Within HSE06, with r2SCAN's spin-orbit correction, monoclinic BaSiP2 (C2/c) is found to have a theoretical band-gap energy (E_g) in the PV cell of 1.41 eV.

Within HSE06, with r2SCAN's spin-orbit correction, HP-Bi2O3 is found to have a theoretical band-gap energy (E_g) in the PV cell of 2.61 eV. When Bi2O3 (phase not stated) is measured, the band gap is 2.8 eV (n-type).

tetragonal Ga2GeSe (I-42d) (light: sun, lifetime: 1, gap: G0W0, bands: semilocal) was studied in G₀W₀@r2SCAN, with r2SCAN's spin-orbit correction, where its theoretical band-gap energy (E_g) in the PV cell equals 1.24 eV.

Ag2BeSnTe4 (I-4) (light: 520, lifetime: 1, gap: HSE06, bands: semilocal) was studied in HSE06, with r2SCAN's spin-orbit correction, where its theoretical band-gap energy (E_g) in the PV cell equals 0.93 eV.

LiSi3P3 (Pmc21) was studied in HSE06, without spin-orbit coupling, where its theoretical band-gap energy (E_g) in the PV cell equals 1.58 eV.

rhombohedral ordered GeTe0.875Se0.125 (R3m) was studied in HSE06, with r2SCAN's spin-orbit correction, where its theoretical band-gap energy (E_g) in the PV cell equals 0.53 eV.

Within HSE06, with r2SCAN's spin-orbit correction, Zn5SeS4 (P3m1) is found to have a theoretical band-gap energy (E_g) in the PV cell of 2.68 eV.

skutterudite Ge3Ir2S3 was studied in HSE06, with r2SCAN's spin-orbit correction, where its theoretical band-gap energy (E_g) in the PV cell equals 1.58 eV.

rhombohedral GaLaTe2 (R-3m) (light: 405, lifetime: 1, gap: HSE06, bands: semilocal) was studied in HSE06, with r2SCAN's spin-orbit correction, where its theoretical band-gap energy (E_g) in the PV cell equals 0.66 eV.

Within HSE06, with r2SCAN's spin-orbit correction, monoclinic InSb3Se6 (P2_1/m) is found to have a theoretical band-gap energy (E_g) in the PV cell of 0.61 eV.

Within HSE06, without spin-orbit coupling, tetragonal ordered Mg0.5Zn0.5SiP2 (I-4) is found to have a theoretical band-gap energy (E_g) in the PV cell of 2.02 eV.

LaBi3S6 (P21/m) was studied in HSE06, with r2SCAN's spin-orbit correction, where its theoretical band-gap energy (E_g) in the PV cell equals 1.35 eV.

Within G₀W₀@r2SCAN, with r2SCAN's spin-orbit correction, rhombohedral AlCdSbTe (R3m) (light: lamp, lifetime: 1, gap: G0W0, bands: semilocal) is found to have a theoretical band-gap energy (E_g) in the PV cell of 1.69 eV.

chalcopyrite SnCdP2 (light: sun, lifetime: 1, gap: G0W0, bands: semilocal) was studied in G₀W₀@r2SCAN, with r2SCAN's spin-orbit correction, where its theoretical band-gap energy (E_g) in the PV cell equals 1.13 eV. In the lab, it shows a band gap of 1.17 eV.

monoclinic SbAs3Te6 (P2_1/m) was studied in HSE06, with r2SCAN's spin-orbit correction, where its theoretical band-gap energy (E_g) in the PV cell equals 0.59 eV.

Within HSE06, with r2SCAN's spin-orbit correction, ZnSnAsP (Cc) (light: 520, lifetime: 1, gap: HSE06, bands: semilocal) is found to have a theoretical band-gap energy (E_g) in the PV cell of 1.16 eV.

rhombohedral In3ScSe6 (R3) was studied in HSE06, with r2SCAN's spin-orbit correction, where its theoretical band-gap energy (E_g) in the PV cell equals 1.17 eV.

Mg2Cd2Te3Se (Cm) (light: lamp, lifetime: 1, gap: HSE06, bands: semilocal) was studied in HSE06, with r2SCAN's spin-orbit correction, where its theoretical band-gap energy (E_g) in the PV cell equals 1.85 eV.

rhombohedral GaS (R-3m) was studied in HSE06, with r2SCAN's spin-orbit correction, where its theoretical band-gap energy (E_g) in the PV cell equals 2.41 eV. In the lab, GaS (3-layer polytype, R-3m) shows a band gap of 2.55 eV (film, room-temperature photoluminescence).

Within HSE06, without spin-orbit coupling, tetragonal TiCu4S4 (I-42m) is found to have a theoretical band-gap energy (E_g) in the PV cell of 2.40 eV.

LiMgAs (F-43m) was studied in HSE06, with r2SCAN's spin-orbit correction, where its theoretical band-gap energy (E_g) in the PV cell equals 1.85 eV.

Within HSE06, with r2SCAN's spin-orbit correction, rhombohedral GaLaSe2 (R-3m) (light: 405, lifetime: 1, gap: HSE06, bands: semilocal) is found to have a theoretical band-gap energy (E_g) in the PV cell of 1.38 eV.

Within HSE06, with r2SCAN's spin-orbit correction, trigonal ordered ZnTe0.8Se0.2 (P3m1) is found to have a theoretical band-gap energy (E_g) in the PV cell of 1.24 eV.

cubic ordered In0.75Al0.25Sb (P-43m) was studied in HSE06, with r2SCAN's spin-orbit correction, where its theoretical band-gap energy (E_g) in the PV cell equals 0.63 eV.